| compound | symmetry | system | functional | remark | volume [Å³/atom] | measured |
|---|---|---|---|---|---|---|
| In2Ga5P5Sb2 | R3m | - | PET-OMAD-S (machine-learned potential) | - | 24 | - |
| TiNi2Si3 | I4/mmm | - | PET-OMat-S (machine-learned potential) | - | 14 | - |
| Ta2AlSe2 | R-3m | - | r²SCAN+D3(BJ) | - | 20 | - |
| SbAs5S3Se6 | Cm | +1.5% [100] uniaxial strain | rev-vdW-DF2 | - | 23 | - |
| ordered In0.25Ga0.5Al0.25P | P-42m | - | DFT-r2SCAN | - | 22 | - |
| TiAu2 | I4/mmm | -0.75% isotropic strain within the (110) plane | SOGGA | - | 16 | unstrained TiAu2 (I4/mmm): volume = 16.74 Å³/atom (diffraction) |
| CdScPS | R3m | - | DFT-HSE06 | - | 26 | - |
| Pb3HgTe4 | P4/mmm | - | GFN1-xTB (tight binding) | - | 30 | - |
| ZnTe (zinc telluride) | P6_422 | -1.2% isotropic strain within the (11-20) plane | PET-MAD-S 1.6 (machine-learned potential) | - | 26 | unstrained ZnTe (F-43m): volume = 28.08 Å³/atom (diffraction) |
| Rh2O3(II)-type ferric oxide | - | +1% [100] uniaxial strain | DFT-r2SCAN | - | 10 | unstrained Fe2O3 (R-3c): volume = 10.09 Å³/atom (diffraction) |
| Cu3Au-type Pt3In | - | - | MS2 | - | 16 | volume = 15.86 Å³/atom (diffraction) |
| Ta2O5 (tantalum pentoxide) | C2/m | +2.4% [001] uniaxial strain | PET-OMat-S (machine-learned potential) | - | 19 | unstrained Ta2O5 (Pmmm): volume = 12.73 Å³/atom (diffraction) |
| NbWZr2S8 | P3m1 | at 1.5 GPa | HSE06+D3(BJ) | - | 19 | - |
| PbCN2 (lead cyanamide) | P6_3/mmc | - | DFT-r2SCAN | - | 17 | PbCN2 (Pna21): volume = 15.75 Å³/atom (diffraction) |
| Ta2Cd | Fmmm | - | SG4 | - | 18 | - |
| LuZnSn2 | P4/nmm | - | DFT-PBEsol | - | 22 | - |
| C6H3F3 | C2/c | P = 4.5 GPa | r²SCAN+D4 | - | 9 | C6H3F3 (C2/c) at ambient pressure: volume = 11.65 Å³/atom (233 K, diffraction) |
| NiAu7 | I4/mmm | - | SevenNet-0 (machine-learned potential) | doubtful | 17 | - |
| NbNi7 | Fm-3m | - | DFT-PBEsol | - | 11 | - |
| scheelite-type strontium molybdate | - | - | DFT-HSE06 | - | 15 | volume = 14.55 Å³/atom (diffraction) |
| C13H11Br2N2Sb | Cm | - | PET-MAD-S 1.6 (machine-learned potential) | - | 13 | volume = 12.23 Å³/atom (120 K, diffraction) |
| C4H7BrINS2 | Cc | -4.5% uniaxial strain along [100] | r²SCAN+D3(BJ) | - | 14 | unstrained C4H7BrINS2 (Cc): volume = 14.56 Å³/atom (293 K, diffraction) |
| PbLa3Te4 | Cmmm | - | DFT-PBEsol | - | 33 | - |
| SnZrSSe3 | P2_1/m | - | HSE06+D3 | - | 26 | - |